Simulation summary

RhNaSSe (R3m) by N12 -> atomic volume 19.0 Å3/atom
YW5 (P2/m) by HSE06 -> atomic volume 17.1 Å3/atom
cubic Pt3Zr, biaxially strained by +0.75% in the (001) plane by r2SCAN -> atomic volume 16.4 Å3/atom; vs measured: unstrained Pt3Zr (Pm-3m): volume = 15.88 Å³/atom (diffraction)
Sc3PS2 (C2/m) by PBEsol -> atomic volume 17.4 Å3/atom
Zn5Mo (Cmmm) by PBEsol -> atomic volume 13.8 Å3/atom
In2BaSe4 (I422) by r2SCAN+SOC -> atomic volume 31.9 Å3/atom
In8AuNi3 (Pm-3m) by r2SCAN -> atomic volume 20.6 Å3/atom
NiPdSi2 (Pmc21) by r2SCAN+SOC -> atomic volume 13.3 Å3/atom
Al2In5As7 (R3m) by PBEsol -> atomic volume 26.6 Å3/atom
PdSrAs (P63/mmc) by LDA -> atomic volume 22.4 Å3/atom
GaPt2Zr2P (I-42d) by r2SCAN -> atomic volume 19.2 Å3/atom
PdAu2InSb (P3m1) by HSE06 -> atomic volume 20.8 Å3/atom
In2CoPd (Fm-3m) by r2SCAN -> atomic volume 16.7 Å3/atom
Sr3Ag2Sn2P4 (P-3m1) by HSE06 -> atomic volume 24.8 Å3/atom
CoMnLaGe2 (I-4m2) by r2SCAN (remark: doubtful) -> atomic volume 18.5 Å3/atom
CuPtCoTi (F-43m) by EAM (force field) -> atomic volume 13.5 Å3/atom
TiY2CaO6 (R3) by MACE-MPA-0 (machine-learned potential) -> atomic volume 13.6 Å3/atom
ordered Cd0.25Zn0.75Se0.75Te0.25 (P3m1), +1.5% axial strain in the [11-20] direction by Stillinger-Weber (force field) -> atomic volume 25.4 Å3/atom
TaSiP (P4/nmm) by MACE-MPA-0 (machine-learned potential) -> atomic volume 14.9 Å3/atom
Sc8Zr2MgZn (I4/mmm) by HSEsol -> atomic volume 22.8 Å3/atom
PtIr (R-3m) by SevenNet-l3i5 (machine-learned potential) -> atomic volume 15.3 Å3/atom
Mg6GeO8 (Fm-3m), biaxially strained by -4.5% in the (001) plane by rigid-ion Morse (force field) -> atomic volume 9.7 Å3/atom
ordered Zr0.5Ti0.5Al3 (P-6m2) by optB86b-vdW -> atomic volume 16.5 Å3/atom
tungsten silicide (Fddd) by HISS -> atomic volume 13.1 Å3/atom; vs measured: WSi2 (I4/mmm): volume = 13.48 Å³/atom (diffraction)